GFN1-xTB (tight binding) gives AlB7As8 (space group Pmm2) (remark: doubtful: it relaxed to a cell whose proportions differ from the given one's by over 8%; without LO-TO splitting) a highest optical phonon frequency at Γ of 1069 cm⁻¹. GGA-PBEsol predicts that Hg3STe2 (space group P-3m1) has a formation enthalpy of 0.0 eV per atom. GGA-PBE gives NiHfO3 (space group R-3) an incompressibility of 160 GPa. GGA-PBEsol predicts that TaCo2Al (space group P4/mmm) has a C12 of 121.4 GPa, a C13 of 180.9 GPa, a C44 of 111.4 GPa, a largest local spin magnetic moment μ_spin of 0.725 Bohr magnetons, a Poisson's ratio (Voigt–Reuss–Hill average) of 0.350 and a longitudinal wave velocity of the polycrystalline aggregate of 5.204 km s⁻¹. When TaCo2Al (Fm-3m) is measured, the ordered moment is 0.75 μB (for Co). GFN1-xTB (tight binding) gives Pb6SeTe5 (space group C2/m) (ε_biax = -1.2% in the (100) plane) a volume per atom of 29 Å3/atom. vdW-DF-cx predicts that Ti2TaNbN4 (space group P2/m) (at 12 GPa) has a volume per atom of 10 Å3/atom. GGA-PBEsol predicts that SnGe4Si (space group Imm2) (ε_biax = +2% in the (001) plane) has a volume per atom of 25 Å3/atom. PET-OMAD-S+D3(BJ) (machine-learned potential) predicts that BaMg2Bi2 (space group P-3m1) (+1.5% biaxial strain in the (0001) plane) has a wavenumber of the lowest-lying optical phonon at the Brillouin zone centre (negative if imaginary) of 53.08 cm⁻¹. GGA-PBEsol gives a 2D slab of As2Te3 (ε = +1.5% along the shortest lattice translation, zero transverse strain) an ionization energy of 4.8 eV. GGA-PBE gives ordered Sr0.5Ba0.5HfO3 (space group P4/mmm) (ε_biax = -0.8% in the (110) plane) (remark: without LO-TO splitting) a highest optical phonon frequency at Γ of 778 cm⁻¹. GGA-PBEsol gives Cs2CuBiF6 (space group Fm-3m) an electron band mass of 0.80 m_0. LDA predicts that ordered Sn0.125Ge0.125Si0.75 (space group P-42m) (remark: without LO-TO splitting) has a highest optical phonon frequency at Γ of 469 cm⁻¹. GGA-PBEsol gives CoZnO3 (space group R-3) (+1% strain applied along the [0001] axis) a ⟨ε_⊥⟩ of -0.256 %. GGA-PBE predicts that ZrSi5C4Ge2 (space group Pmm2) has a volume per atom of 15 Å3/atom. GGA-PBE gives Heusler Ni2MnSn (space group Fm-3m) (ε_biax = -1.5% in the (111) plane) a net magnetization of 1.0 μB per atom. Experiment gives unstrained Ni2MnSn (L2_1 Heusler, Fm-3m) a saturation moment per atom of 1.05 μB. GGA-PBEsol gives TaRu2Ag (space group Fm-3m) (at p = 5 GPa) an electronic DOS in a window of about ±0.2 eV centered on the Fermi energy of 1.279 states/eV per atom and an average v_F of 3.143 10⁵ m/s.